Calculated properties

trigonal LaO₆TaZr in #163 was studied in GGA-PBEsol (remark: doubtful), where its hole mass (harmonic mean over directions) equals 1.886 m_e.

monoclinic AlNaSe₂ in #15 (+0.8% biaxial strain in the (001) plane) was studied in DFT-LDA (remark: doubtful: it relaxed to a cell whose proportions differ from the given one's by over 8%), where its energy relative to the unstrained cell equals 0.497 meV/atom and its mean in-plane stress, positive in tension equals 0.279 GPa.

orthorhombic AgAl₅Ga₂ in #69 was studied in GGA-PBEsol, where its density of states within about 0.2 eV of the Fermi level equals 0.329 states/eV per atom.

cubic Be₄O₃S in #215 was studied in DFT-LDA (remark: doubtful: it includes the strain energy of another functional's geometry), where its energy of mixing from BeS and BeO in the F-43m structure equals 265.8 meV/atom.

NaSrAs in F-43m (on the lattice of NaSrP) was studied in GGA-PBEsol, where its calculated smallest direct gap equals 1.743 eV.

Within r²SCAN+D3(BJ), FrKCl2 in R-3m is found to have a static dielectric constant of 5.2.

Within HSE, BaCaCu4Si4N2 in Cmmm is found to have a bulk modulus of 98 GPa.

Within DFT-LDA, hexagonal CCuNS in #186 (+3.6% shear strain between [0001] and [1-100]) is found to have a calculated band gap of 2.20 eV. When unstrained CCuNS (P63mc) is measured, the band gap is 3.6 eV.